First-principles data

With r2SCAN+rVV10, we obtain for MgS3Zn2 in Cc a volumetric mass density of 3.41 g/cm³, a formation energy ΔEcp relative to the most competing phases of 31 meV per atom and a crystal binding energy relative to isolated atoms of 3.59 eV per atom.
With r2SCAN, we obtain for Sr8Pa3IrF44 in P1 (remark: the magnetic order is undecided) a max. atomic moment of 0.52 μ_B, a magnetic polarization J of 0.03 T and a min(E_non-FM) − EFM of 0.0 meV per magnetic atom.
Calculations on the CFe2SiSm(1 1 2) surface in Cmcm with r2SCAN yield a vacuum work function of 3.82 eV.
With PBEsol, we obtain for Cd3In3Y2 in Pmmm a ΔEf of -0.43 eV per atom.
With r2SCAN+rVV10, we obtain for InS2Ta in P-6m2 a bulk modulus of 63 GPa.
With r2SCAN, we obtain for B6Ce2Ni21 in Fm-3m a volumetric mass density of 8.80 g/cm³, a formation energy ΔEcp relative to the most competing phases of 13 meV per atom, a crystal binding energy relative to isolated atoms of 5.24 eV per atom and a total density of states (TDOS) at EF of 0.75 per eV per atom.
Calculations on Ag6F12Hf in R-3 with r2SCAN+rVV10 (remark: the magnetic order is undecided) yield a max. atomic moment of 0.22 μ_B, a magnetic polarization J of 0.08 T, an unsigned degree of spin polarisation at EF of 100 % and a min(E_non-FM) − EFM of 5 meV per magnetic atom.
Calculations on CuGaMgTe3 in Cm with r2SCAN+rVV10 yield an ε_static (point-charge screening) of 10.9.
With r2SCAN, we obtain for Gd3Sc2Al3O12 in Ia-3d a modulus of elasticity in shear of 90 GPa and a tensile modulus of 229 GPa.
Calculations on Bi16Ca16Mg7Mo in P1 with r2SCAN+rVV10 yield a modulus of elasticity in shear of 21 GPa and a tensile modulus of 52 GPa.
Calculations on orthorhombic perovskite yttrium indium oxide with HSE06 yield a calculated lowest direct bandgap of 4.28 eV and a calculated band gap including spin-orbit coupling of 4.28 eV. Experiment gives YInO3 (P63cm) a band gap of 3.8 eV (powder, diffuse reflectance edge).
Calculations on a neutral vacant oxygen site (Va(O)) in CaGeMnO4 in Pnma with r2SCAN+U yield a change in total supercell magnetisation on introducing a vacancy of 0.00 μ_B.
With r2SCAN, we obtain for fluorine in an interstitial position (F(i)) in NScZr in P-6m2 a binding energy Eb of one inserted F atom of 4.66 eV, an excess volume of the cell with one added F atom over the pristine cell of 3.0 Å^3 and a change in the cell's net magnetic moment due to a single fluorine interstitial of 0.00 μ_B.
With r2SCAN+rVV10, we obtain for the (102) surface of CuHg2AlSe4 in I-4 (another cut) (remark: may be polar) a γ_surf of 0.57 J m⁻².
Calculations on Ba5Bi5In4 in P4nc with r2SCAN yield a modulus of elasticity in shear of 12 GPa and a tensile modulus of 32 GPa.
With r2SCAN, we obtain for a neutral vacant oxygen site (Va(O)) in Lu2O5Zr in Cmcm (O-rich) a defect formation energy of 6.78 eV.